Simulation summary

Within PBE+D3, the lithium indium sulfide (11$\bar{2}$0) surface (R3m) (t$_{film}$ = 7.5 Å) is found to have an ionization potential of 6.4 eV.
the stannic oxide (0001) surface (P3$_2$21) (t$_{film}$ = 6.3 Å) was studied in DFT-PBEsol, where its ionization potential equals 7.8 eV. In experiments on SnO2 (rutile, P42/mnm), the ionisation energy is 8.5 eV.
Within DFT (LDA), a (010) slab of BaSnS$_2$ (≈12 Å thick, Ba → Pb substitution at the outermost Ba sites) is found to have an ionization potential of 5.2 eV.
the ordered In$_{0.5}$Al$_{0.5}$N (11$\bar{2}$0) surface (R3m) (t$_{film}$ = 5.0 Å) was studied in HSE06@PBE, where its ionization potential equals 5.7 eV.
Within DFT-PBE, the YSc$_2$AlN$_4$ (11$\bar{2}$0) surface (R3m) (t$_{film}$ = 6.4 Å) is found to have an ionization potential of 3.5 eV.
Within DFT-PBEsol, the γ-tin(II) fluoride (001) surface (t$_{film}$ = 10.2 Å) is found to have an ionization potential of 5.5 eV.
The (110) surface of diamond-cubic Ge (Fd-3m) (16.1 Å film, hydrogen-capped) was studied in DFT-PBEsol, where its ionization potential equals 4.3 eV.
Within PBE+D3(BJ), a nanosheet of InTaS$_2$Se$_2$ (Pm) (number of layers: 2) (remark: doubtful) is found to have an ionization potential of 5.6 eV.
A nanosheet of InSbSe$_3$ (R3m) (number of layers: 2) was studied in rVV10 (remark: doubtful), where its ionization potential equals 5.9 eV.
the ilmenite magnesium metastannate (0001) surface (t$_{film}$ = 4.8 Å) was studied in BLYP+D3(BJ), where its ionization potential equals 5.2 eV.
A neutral sulfur vacancy in a sheet of tungsten disulphide (cell size N$_{atoms}$ = 36) was studied in DFT-PBEsol, where its ionization potential equals 5.7 eV.
A nanosheet of arsenic nitride (Cmc2$_1$) (1-layer) was studied in RPBE, where its ionization potential equals 5.0 eV.
Within DFT-PBEsol, a nanosheet of InSb$_3$Te$_6$ (remark: doubtful) is found to have an ionization potential of 4.9 eV.
Within DFT (LDA), the Sn$_2$GeSeTe$_2$ (11$\bar{2}$0) surface (P3m1) (t$_{film}$ = 8.5 Å) is found to have an ionization potential of 4.9 eV.
A nanosheet of platinum(IV) sulfide (P$\bar{3}$m1) (number of layers: 2) was studied in DFT-PBE, where its ionization potential equals 5.5 eV.
Within DFT-PBE, the theta-aluminum oxide (100) surface (C2/m) (t$_{film}$ = 11.6 Å) is found to have an ionization potential of 6.9 eV.
Within HSE06@PBE, a sheet of Ga2SeS (C2/m) (2 layers) is found to have an ionization potential of 6.1 eV.
Within DFT-r2SCAN, the IrSbTe (100) surface (Pca2$_1$) (t$_{film}$ = 16.0 Å) is found to have an ionization potential of 5.0 eV.
the CSi$_3$ (100) surface (Fmm2) (t$_{film}$ = 6.8 Å) was studied in DFT-PBE, where its ionization potential equals 4.9 eV.
Within DFT-PBEsol, the ordered AgBr$_{0.5}$I$_{0.5}$ (11$\bar{2}$0) surface (R3m) (t$_{film}$ = 6.7 Å) is found to have an ionization potential of 5.7 eV.
A nanosheet of MnBi$_2$Te$_4$ (R$\bar{3}$m) (number of layers: 2) was studied in optB88-vdW, where its ionization potential equals 4.7 eV.
Within DFT-PBE, the ScTlSe$_2$ (11$\bar{2}$0) surface (R$\bar{3}$m) (t$_{film}$ = 7.8 Å) is found to have an ionization potential of 4.7 eV.
Within HSE06@PBE, the (100) surface of ZrSiO4 (I-4m2) (3.8 Å film) is found to have an ionization potential of 8.6 eV.
Within DFT-PBE, the β-lead(II) fluoride (111) surface (t$_{film}$ = 13.8 Å) is found to have an ionization potential of 6.7 eV.